r2SCAN+D3(BJ) predicts that an isolated sheet of ordered InSe0.5S0.5 (P63mc) (3L) (remark: doubtful) has an E_vac − E_VBM of 6.20 eV.
AM05 gives corundum-type diindium trioxide(0001) surface (4.9 Å thick film) an E_vac − E_VBM of 5.57 eV. Experiment gives In2O3 (Ia-3) an ionisation energy of 8.15 eV.
PBE predicts that HgCd2S2Se(11-20) surface (P3m1) (4.3 Å thick film) has an E_vac − E_VBM of 5.78 eV.
r2SCAN gives B4 magnesium monoxide(10-10) surface (8.6 Å thick film) an E_vac − E_VBM of 5.68 eV. When MgO (Fm-3m) is measured, the ionisation energy is 6.7 eV (MIES).
LDA gives GeSi2(11-20) surface (P3m1) (H-capped slab of thickness 7.8 Å) an E_vac − E_VBM of 4.73 eV.
r2SCAN+rVV10 predicts that a (001)-oriented film of FeSi (iron monosilicide) (thickness ≈ 9 Å, Pd substituted for the outermost Fe) (remark: doubtful) has an E_vac − E_VBM of 4.66 eV.
PBE gives MgCdZnO3(010) surface (Cm) (10.0 Å thick film) an E_vac − E_VBM of 5.65 eV.
PBE0@PBE gives an isolated sheet of In4TeSe2S (Pm) (2L) (remark: doubtful) an E_vac − E_VBM of 6.34 eV.
r2SCAN+D3(BJ) gives a sheet of InGaSeTe (P3m1) (1 layer) (remark: doubtful) an E_vac − E_VBM of 5.66 eV.
HSE06@PBE gives 2H-carborundum(10-10) surface (H-capped slab of thickness 10.7 Å) an E_vac − E_VBM of 5.53 eV.
PBEsol predicts that InGaAlAs3(010) surface (Imm2) (6.2 Å thick film) has an E_vac − E_VBM of 5.03 eV.
PBE gives pyrite-type zinc diselenide(110) surface (9.0 Å thick film) an E_vac − E_VBM of 5.22 eV.
RPBE gives the (110) surface of rock-salt ScN (Fm-3m) (6.3 Å film) an E_vac − E_VBM of 2.91 eV.
PBE+D3 predicts that GaAl2N3(11-20) surface (P3m1) (7.8 Å thick film) has an E_vac − E_VBM of 5.51 eV.
optB86b-vdW gives Ga2AlAs3(11-20) surface (P3m1) (10.0 Å thick film) an E_vac − E_VBM of 5.18 eV.
LDA gives an isolated sheet of alpha-germanium(II) sulfide (3L) an E_vac − E_VBM of 4.85 eV. When GeS (orthorhombic (GeS-type, Pnma)) is measured, the ionisation energy is 5.7 eV (photoemission).
PBE gives the (010) surface of GeSe2 (Fdd2) (16.1 Å film) an E_vac − E_VBM of 5.73 eV.
HSE06@PBE gives an isolated sheet of α-anhydrous magnesium chloride (2L) an E_vac − E_VBM of 9.18 eV.
PBE predicts that the (11-20) surface of CdZnSe2 (R3m) (8.3 Å film) has an E_vac − E_VBM of 5.70 eV.
LDA gives AuScO2(10-10) surface (P63/mmc) (13.9 Å thick film) an E_vac − E_VBM of 5.46 eV.
PBEsol gives ordered Mg0.4Zn0.6Te(100) surface (Imm2) (6.6 Å thick film) an E_vac − E_VBM of 5.38 eV.
r2SCAN predicts that an isolated sheet of WMoS2Se2 (in-plane strain εxx = εyy = +2.25%) has an E_vac − E_VBM of 5.69 eV.
PBE predicts that Al4GeO8(001) surface (C2/m) (7.6 Å thick film) has an E_vac − E_VBM of 6.59 eV.
HSEsol gives ordered Hf0.5Ti0.5O2(100) surface (Pmn21) (7.8 Å thick film) an E_vac − E_VBM of 8.55 eV.